Computed values

DFT-PBE gives wurtzite lithium chloride ([0001] axis strained uniaxially by -0.8%) a volume of 21 Å³/atom. When unstrained LiCl (Fm-3m) is measured, the volume is 17.00 Å³/atom (diffraction).
PET-OMat-S (machine-learned potential) gives Mn2FePtNi4 (space group Pmm2) (remark: without LO-TO splitting) a top optical phonon of 280 cm-1.
DFT (LDA) gives Nb2Sn2S5Se3 (space group Cm) a volume of 22 Å³/atom.
DFT-PBEsol predicts that MnCo2TiO6 (space group R3) has a net moment of 0.3 μB/atom.
DFT (r2SCAN) predicts that a sheet of Bi3SbSe6 has a calculated band gap of 1.0 eV.
DFT-PBEsol predicts that Pt10HgPbSi2 (space group Pmmm) (-0.5% (100) biaxial strain) has a volume of 16 Å³/atom.
hybrid DFT (HSE06) gives Pb2HfTiO6 (space group P4mm) a calculated smallest direct gap of 3.463 eV.
DFT-PBEsol predicts that AlBN2 (space group P3m1) (+1.5% biaxial strain in the (0001) plane) (remark: without LO-TO splitting) has a top optical phonon of 1016 cm-1.